First-principles data

MoNiO3 (R-3, rhombohedral), biaxial ε∥ = +1%, (0001) plane by HSE06 (remark: doubtful: the run may have ended in a false, metastable or unconverged electronic or spin state) -> calculated electronic band gap 0.00 eV
CdSiO3 (R-3) by r²SCAN -> atomic volume 10.4 A^3/atom [lab value: CdSiO3 (P21/c): volume = 12.62 Å³/atom (293 K, diffraction)]
TiZn2Si (P4/mmm) by HSE06 -> formation energy per atom -0.32 eV atom⁻¹
ordered BaTa0.5Nb0.5O3 (Fm-3m, cubic) by PET-OMAD-S (machine-learned potential) -> atomic volume 13.6 A^3/atom
InLiS2 (P3m1, trigonal) by PBEsol -> electron effective mass m* 0.56 mₑ
Cd3BeS2Se2 (R3m, rhombohedral) by PET-OMAD-S (machine-learned potential) -> lowest zone-center optical phonon frequency (negative if imaginary) 29.75 cm⁻¹
TiZrSi (I4/mmm, tetragonal), (001)-plane biaxial strain: +2.4%, cell clamped out of plane by PBEsol (remark: without LO-TO splitting) -> maximum zone-center phonon frequency (no LO-TO splitting) 328 cm⁻¹
Zn2MgPbSe2Te2 (Cm, monoclinic) by PET-OMat-S (machine-learned potential) (remark: without LO-TO splitting) -> maximum zone-center phonon frequency (no LO-TO splitting) 247 cm⁻¹
SrHOBr (P6_3mc, hexagonal) by rMGGAC -> directionally averaged hole effective mass (harmonic mean) 1.495 mₑ
Pb3Cd2S5 (R-3m) by PET-OMAD-S (machine-learned potential) -> atomic volume 23.1 A^3/atom
cubic MoBaO3, +1% uniaxial strain parallel to [001] by HSE06 -> calculated electronic band gap 0.00 eV
ordered Cd0.25Zn0.75Se0.25Te0.75 (Amm2, orthorhombic), biaxial ε∥ = -0.5%, (010) plane by PBEsol -> atomic volume 27.8 A^3/atom